At the r2SCAN meta-GGA level, titanite-type CaGe2O5 [C2/c, No. 15] shows a m*_DOS,e of 0.36 m_0, an electron effective mass in the lightest direction of 0.35 m_0, a heaviest principal electron mass of 0.39 m_0, an energy separation to the next conduction band at the CBM of 2.54 eV, a valence-band DOS effective mass of 6.00 m_0 and a smallest principal effective mass of holes of 1.83 m_0. According to r2SCAN meta-GGA, Ti3Pt5 [Ibam, No. 72] has an average volume per atom of 15.4 Å^3/atom. In experiments on Ti3Pt5 (Ibam), the volume is 15.21 Å³/atom (diffraction). According to r²SCAN+U, ZnMnF4 [P-4m2, No. 115] has a density ρ of 4.74 g cm⁻³. According to rev-vdW-DF2, ScAlSe3 [Pm, No. 6] has a density ρ of 4.02 g cm⁻³ and an energy above the convex hull of competing phases of 22 meV per atom. According to r²SCAN, of the electrons alone, at long wavelengths, Li2SiF6 [Immm, No. 71] has a birefringence magnitude of 0.006 and a RI of 1.298. At the Boltzmann transport with scattering in proportion to the density of states (r²SCAN's bands fitted to HSE06's, with spin-orbit coupling) level, RbKCu2H4 [C2, No. 5] (temperature: 600, bands: hse06, doping: 21) shows a thermoelectric power for 10²¹ electrons/cm³ at 600 K assuming a relaxation time inversely proportional to the density of states of -17 μV K⁻¹ and a p-type Seebeck coefficient S (p = 10²¹ cm⁻³, T = 600 K, τ⁻¹ ∝ DOS) of 113 μV K⁻¹. According to r2SCAN meta-GGA, NaSbS2 [Pm, No. 6] has an average volume per atom of 24.3 Å^3/atom. In experiments on NaSbS2 (P-1), the volume is 23.95 Å³/atom (diffraction). According to r2SCAN meta-GGA, K2HfCl6 [P21/c, No. 14] has an average volume per atom of 29.3 Å^3/atom. According to r2SCAN meta-GGA, BaIn4Pb4 [I4/mmm, No. 139] has an average volume per atom of 31.4 Å^3/atom. At the r2SCAN meta-GGA level, Ca4Ga3Te [Cmcm, No. 63] shows a √⟨v_F²⟩ of 3.77 10⁵ m/s and an intermediate plasma frequency ω_p normalized to the smallest ω_p of 3.7. According to PBEsol, for one domain at 0 K, NaBaIrH6 [F-43m, No. 216] has an unsigned longitudinal piezoelectric modulus d in the c direction of 0.0 pC/N. According to anisotropic Eliashberg theory in PBEsol, YCuPb [P63mc, No. 186] has an anisotropic Eliashberg T_c of 0.0 K. According to r2SCAN meta-GGA, Na3Li3Sc2F12 [Ia-3d] has a formation energy of -3.57 eV/atom. At the GGA-PBE level, YSn3Sb4 [Pm-3m, No. 221] shows a computed energy band gap of 0.00 eV. According to r2SCAN meta-GGA, KAlS2 [I-42d] has a highest longitudinal piezoelectric stress constant of 0.60 C m⁻², a hydrostatic piezoelectric coefficient d_h of 0.0 pC/N, a highest piezoelectric coupling k² for thickness-longitudinal vibration of 8.4 %, a max. thickness-shear k² of 37.6 %, a largest thin-film transverse piezoelectric coefficient e31,f of 1.53 C m⁻² and a max. harvester FoM e31,f²/ε of 24.0 GPa. According to r2SCAN meta-GGA, Mn2Os7C [P-6m2, No. 187] has a formation energy of 0.06 eV/atom.